In experiments on SnFeCu2S4 (I-42m), the volume is 19.91 Å³/atom (diffraction).
Task: estimate the PBE result for SnFeCu2S4 (space group I-42m).
Answer: mean atomic volume 20 Å^3/atom